First-principles data

1. B27 titanium monosilicide(010) surface, film 5.4 angstroms in thickness: LDA density of states within about 0.2 eV of the Fermi energy 0.625 states/eV per atom
2. TiAl3 [C2/m], Ta substituting for Ti, 1 in 8: PBE a 5.510 angstrom, lattice constant b 5.510 angstrom, lattice constant c 8.793 angstrom, average nearest-neighbor distance at the 12-coordinate dopant site 2.835 angstrom, atomic volume change ΔΩ/Ω0 0.087 %
3. vanadium diboride (VB2), (11-20) thin film, with a thickness of about 8 Å: r²SCAN calculated band gap 0.00 eV
4. A-type Lu2O3 [P-3m1]: HSE06@PBE calculated lowest direct bandgap 5.826 eV [measured: Lu2O3 (cubic, Ia-3): band gap 5.8 eV]
5. collapsed tetragonal CaFe2As2 [I4/mmm], (100) surface, 5.9 Å film: PBEsol (remark: doubtful) average nearest-neighbor distance 2.414 angstrom, distance between the top and bottom atomic planes of the slab 4.130 angstrom, minimum interatomic distance 2.216 angstrom
6. SnZrSe2Te2 [Pm, monoclinic], freestanding sheet, 1L: PBE (remark: doubtful) electron work function 5.32 eV
7. MoZrNa2O6 [R3, rhombohedral]: MACE-MPA-0 (machine-learned potential) V/N 12.7 Å^3/atom
8. AlInScBP4 [Cm, monoclinic]: PBEsol E_form -0.32 eV/atom
9. rhombohedral Ca3SiO5 [R3m], neutral O vacancy (site 5 of 9), 27-atom cell, from the pure elements: PBE+rVV10L (remark: doubtful: it includes the strain energy of another functional's geometry) ΔEf 5.71 eV
10. Al2YLaO6 [R32, rhombohedral], neutral V_La, 40-atom supercell, referenced to the pure elements: PBE ΔEf 12.40 eV
11. Ga6TaY [I4mm, tetragonal]: PET-MAD-S 1.6 (machine-learned potential) (remark: doubtful: it relaxed to a cell whose proportions differ from the given one's by over 8%) frequency of the lowest Γ-point optical mode (negative values denote imaginary frequencies) 70.61 1/cm
12. CdZnSeS [I212121]: PBEsol ΔE_mix vs. P-4m2 CdZnS2 and P-4m2 CdZnSe2 3.663 meV per atom
13. 2H-tin(IV) sulfide, freestanding sheet, 3-layer: PBE+D3(BJ) calculated lowest direct bandgap 1.738 eV [measured: bulk SnS2 (CdI2 type, P-3m1): smallest direct gap 2.88 eV (single crystal, forbidden direct transitions, optical absorption)]
14. CdSnSe2 [P4/mmm, tetragonal], Al_Cd, 1 out of 8: LDA substitution energy E_sub -0.20 eV
15. WMoGeSi3 [Amm2]: PBEsol density of states within about 0.2 eV of the Fermi energy 0.101 states/eV per atom
16. 4H-carborundum(10-10) surface, slab thickness 5.4 Å, H-passivated: PBE surface energy referenced to the bulk and molecular H2 -0.079 J/m^2
17. VNbO5 [Cm, monoclinic], Ta_Nb, 1 out of 4: PBEsol calculated widest band gap in the vicinity of the Fermi level 1.671 eV, calculated occupied-unoccupied gap 1.671 eV
18. BiSbSeTe2 [Cm], (010) surface, 8.5 Å film: PBEsol E_surf 0.42 J/m^2
19. tungsten disulphide (WS2), Br_S in a sheet, 1 out of 24: PBEsol (remark: doubtful: the moment doesn't fit the electron count, so bands are partly filled on this k-mesh) net μ_spin per cell 0.555 μ_B, maximum local spin moment 0.076 μ_B
20. iron diantimonide (FeSb2) [Pnnm, orthorhombic], (001) face, film 7.8 angstroms in thickness: PBEsol (remark: doubtful) density of states within about 0.2 eV of the Fermi energy 0.880 states/eV per atom
21. zinc-blende CdTe [F-43m]: PET-OMAD-S (machine-learned potential) V/N 34.3 Å^3/atom [measured: volume 34.01 Å³/atom (diffraction)]
22. galaxite (manganese aluminum oxide), neutral V_O, 28-atom supercell, referenced to the pure elements: PBEsol ΔEf 6.10 eV
23. GaTlSSe [P3m1, trigonal], freestanding sheet, 4-layer: LDA (remark: doubtful) electron work function 4.52 eV
24. yttrium mononitride (YN), (001) thin film, with a thickness of about 12 Å: PBE ionization energy 3.14 eV